DFT results

| Crystal | Space group | System | Functional | Remark | Result | experimental value |
|---|---|---|---|---|---|---|
| ordered Sn0.25Ge0.75Se0.75Te0.25 | #160 | (11-20) slab, 6.1 Å thick film | HISS+SOC | - | EA 4.06 eV | - |
| SnSSe | P63mc | sheet, 4 layers | LDA | doubtful | ionization energy 6.56 eV | - |
| LaIr2Al2 | #129 | (100) slab, 10.7 Å thick film | HSE | doubtful: it includes the strain energy of another functional's geometry | E_surf 1.69 J m⁻² | - |
| Ba2Cu3Se2O2 | #139 | - | HSE | - | density of states within about 0.2 eV of the Fermi energy 0.183 states/eV per atom | - |
| WIr2Ga | #123 | - | r²SCAN | - | volume per atom 14.4 Å3/atom | - |
| Hf3Ta2S3Se7 | #156 | neutral sulfur vacancy (V_S) (site 1 of 3), 45-atom supercell, elemental reference states | r²SCAN+D3(BJ) | - | defect formation energy 3.18 eV | - |
| MgTl2SiTe4 | I-42m | neutral Te vacancy, 32-atom cell, from the pure elements | GGA-PBEsol | - | defect formation energy 1.84 eV | - |
| Ba2YFe3O8 | #123 | - | HISS | not the ground state | density of states within about 0.4 eV of the Fermi energy 0.002 states/eV per atom; largest local spin magnetic moment μ_spin 4.216 Bohr magnetons | ordered moment = 3.49 μB (for Fe, 295 K, neutron powder diffraction) |
| ordered Nb2W2.5Mo0.5 | #123 | - | HLE17 | - | density of states within about 0.4 eV of the Fermi energy 0.610 states/eV per atom | - |
| TiCu3O4 | #10 | neutral copper vacancy (V_Cu) (site 1 of 3), 32-atom supercell | r²SCAN | doubtful: the moment doesn't fit the electron count, so bands are partly filled on this k-mesh | net spin magnetisation per cell 3.134 Bohr magnetons; largest local spin magnetic moment μ_spin 0.600 Bohr magnetons | - |
| Hf2TiSe6 | #162 | - | HSE06+D3 | - | lattice parameter a 6.359 Å; lattice parameter c 6.281 Å; ρ_calc 6.633 g cm⁻³; mean nearest-neighbour (NN) spacing 2.585 Å; mean separation ⟨d⟩ between hafnium and its 6 closest neighbors 2.648 Å | - |
| V2CoNiSi2 | #166 | (11-20) slab, 5.7 Å thick film | GGA-PBEsol | - | E_surf 2.09 J m⁻² | - |
| WSn3S5Se3 | #8 | neutral tungsten interstitial (W_i), 24-atom supercell | r²SCAN-L | - | density of states within about 0.4 eV of the Fermi energy 0.317 states/eV per atom | - |
| ordered In0.4Ga0.6P0.2Sb0.8 | #160 | (11-20) slab, 8.7 Å thick film | HSE | - | theoretical Eg 1.37 eV | - |
| Ti6In2O | #225 | (111) slab, 14.3 Å thick film | HISS | doubtful: it includes the strain energy of another functional's geometry | E_surf 2.23 J m⁻² | - |
| ZrPdAg | #194 | (11-20) slab, 9.4 Å thick film | HSE | - | theoretical Eg 0.00 eV | - |
| Ca4Mg | #87 | - | HISS | - | theoretical Eg 0.00 eV | - |
| MgCoO3 | #148 | (10-11) slab, 8.1 Å thick film | GGA-PBEsol | - | electron work function 4.77 eV | - |
| MgTi2FeIr2Ga2 | #115 | neutral iron on the magnesium site (Fe_Mg), 32-atom supercell, elemental reference states | GGA-PBEsol | - | defect formation energy -0.67 eV | - |
| Mg4Zr5 | I4/mmm | (100) surface, 4.7 Å film | r²SCAN | - | E_surf 1.55 J m⁻² | - |
| Ti3Ir | #225 | (110) slab, 11.0 Å thick film | GGA-PBEsol | - | density of states within about 0.2 eV of the Fermi energy 1.571 states/eV per atom | - |
| MoAl4 | P1 | Si substituting for Al (site 2 of 7), 1 in 24 | optB88-vdW | doubtful: it includes the strain energy of another functional's geometry | substitution energy E_sub 0.28 eV | - |
| DyCu2Si2 | #139 | (100) slab, 7.8 Å thick film | GGA-PBEsol | - | electron work function 4.12 eV | - |
| TiNiAl2 | P4/mmm | (110) surface, 8.0 Å film | HSE | - | theoretical Eg 0.00 eV | - |